Calculated properties

r²SCAN gives ordered Ta0.375Nb0.625N in P3m1, #156 ([0001] axis strained uniaxially by +1.5%) a calculated band-gap energy of 0.00 eV. GGA-PBEsol gives rock-salt NaCl in Fm-3m (remark: without LO-TO splitting) a highest optical phonon frequency at Γ of 167 1/cm. Experimentally, NaCl (Fm-3m) has a highest zone-centre phonon of 164 cm⁻¹ (film, far-infrared transmission). RPBE gives Mg2TiSiO6 in R3, #146 a directional harmonic mean hole mass ⟨1/m_h*⟩⁻¹ of 1.689 mₑ. CHGNet 0.3.0 (machine-learned potential) gives Ti2VCN2 in C2/m, #12 ((100) biaxial strain, ε = -1%) an E_strain of 1.585 meV/atom and a direction-averaged in-plane stress σ_ip (positive for tension) of -2.656 GPa. GGA-PBEsol predicts that ordered Ga0.5Al0.5P in Pmn21, #31 ((001) biaxial strain, ε = -1.5%) (remark: without LO-TO splitting) has a highest optical phonon frequency at Γ of 453 1/cm. GW (G₀W₀@PBE) gives InGa2N3 in I-4m2 (+2% biaxial strain in the (001) plane, other dimensions held) a calculated E_g (direct) of 1.166 eV. GGA-PBE gives SnGeSi2O8 in Pm, #6 (+1.5% biaxial strain in (001), no Poisson relaxation) a calculated E_g (direct) of 1.993 eV. GGA-PBE predicts that CaMgTa2N4 in I-4m2, #119 ((001) biaxial strain, ε = -1.5%) has an electronic density of states near the Fermi level (within about 0.2 eV) of 0.261 states/eV per atom, an E_strain of 9.543 meV/atom and a direction-averaged in-plane stress σ_ip (positive for tension) of -9.106 GPa. GGA-PBEsol gives ordered Si2.75Ge0.25N4 in P1, #1 (+2% strain along [001], no Poisson relaxation) an E_strain of 5.035 meV/atom and a uniaxial stress (tension positive) of 7.721 GPa. GGA-PBEsol predicts that ZrTiNb4N6 in C2 (-0.8% biaxial strain in the (001) plane) has an electronic density of states near the Fermi level (within about 0.4 eV) of 0.397 states/eV per atom, an E_strain of 2.128 meV/atom and a direction-averaged in-plane stress σ_ip (positive for tension) of -3.907 GPa. PBE0@PBE gives AgBF4 in Cmcm a calculated band-gap energy of 6.12 eV. GGA-PBE gives TiO2 in P3221, #154 ((0001) biaxial strain, ε = -0.8%) a strain perpendicular to the (0001) plane of 1.046 %. GGA-PBEsol predicts that SnWO5 in I4mm, #107 (remark: doubtful) has a CBM effective mass of 1.39 mₑ. PET-OMAD-S+D3(BJ) (machine-learned potential) gives In2SeS in P-6m2 (-1% uniaxial strain along [11-20]) a volume per atom of 26.0 Å³ per atom. GFN1-xTB (tight binding) gives rock-salt AlP in Fm-3m an energy relative to wurtzite of 176.1 meV/atom. PBE+D3(BJ) gives Sn2SSe2Te in P3m1, #156 an enthalpy of formation of -0.18 eV atom⁻¹. MACE-MPA-0+D3(BJ) (machine-learned potential) gives LaLuNb2O8 in C2 an enthalpy of formation of -3.31 eV atom⁻¹. r²SCAN gives NiAs-type CrAs in P63/mmc (remark: doubtful) an average Fermi velocity of 4.884 10⁵ m/s. RPBE gives cubic AlAs ((110) biaxial strain, ε = -1.6%) a volume per atom of 23.8 Å³ per atom. Measurements on unstrained AlAs (F-43m) find a volume of 22.67 Å³/atom (diffraction). GGA-PBEsol predicts that ordered Hf0.25Ti0.75O2 in Cm, #8 ([001]–[010] shear strain: +2.4%) has an E_strain of 1.055 meV/atom and a shear stress of 1.130 GPa. DFT-LDA gives InBN2 in P3m1, #156 (remark: without LO-TO splitting) a highest optical phonon frequency at Γ of 1222 1/cm. PBE0@PBE gives a sheet of PbO (+0.5% uniaxial strain along a shortest lattice vector) an E_vac − E_VBM of 6.09 eV. GGA-PBEsol gives B20 CoGe in P213, #198 ([001]–[110] shear strain: +5.4%) a calculated band-gap energy of 0.00 eV. As measured, unstrained CoGe (P213) has a band gap of 0 eV (metallic, no gap). BLYP gives Co6PtNi in P-6m2 (+1% uniaxial strain along [11-20]) an electronic density of states near the Fermi level (within about 0.2 eV) of 0.693 states/eV per atom, a near-E_F spin polarization of -52.79 % and a largest on-site spin moment of 1.660 μB.